According to PBEsol, Au3Ga2Al (space group Pmmn) has a volume of 16.8 Å^3/atom.

According to rigid-ion Morse (force field), LN-type ZnSnO3 has a volume of 11.0 Å^3/atom.

At the r2SCAN level, Cs2SrSn2S4 (space group C2/m) shows a volume of 32.6 Å^3/atom.

According to HSEsol, Na3Ag2AuC6 (space group C2/m) has a volume of 18.2 Å^3/atom.

According to PET-OMat-S (machine-learned potential), Hf3ZrNi4Ge4 (space group Pm) has a volume of 15.4 Å^3/atom.

At the GAM level, MoFe3Si2 (space group P4/mmm) shows a volume of 10.9 Å^3/atom.

At the PBEsol level, HfWAs2 (space group Pmc21) shows a volume of 17.6 Å^3/atom.

At the r2SCAN level, Ti4CoGe3 (space group I4/mcm) shows a volume of 14.8 Å^3/atom.

According to PET-MAD-S 1.6 (machine-learned potential), Ag8SbP2 (space group C2/m) has a volume of 19.2 Å^3/atom.

At the PBEsol level, CaZn (space group Pm-3m) shows a volume of 23.5 Å^3/atom.

At the r2SCAN+SOC level, CaTaN2 (space group R-3m) shows a volume of 12.0 Å^3/atom.

According to r2SCAN, Pb2Cd2S3Te (space group Cm) has a volume of 25.7 Å^3/atom.

In the lab, Ca2CdSb2 (Pnma) shows a volume of 29.25 Å³/atom (120 K, diffraction). According to PBEsol, Ca2CdSb2 (space group Pnma) has a volume of 28.5 Å^3/atom.

At the PET-MAD-S 1.6 (machine-learned potential) level, InGaAsSb (space group Pmm2) shows a volume of 28.6 Å^3/atom.

At the r2SCAN level, Ba2VSe3S (space group P21) shows a volume of 30.3 Å^3/atom.

According to PBEsol, KBiSTe (space group R3m) has a volume of 31.0 Å^3/atom.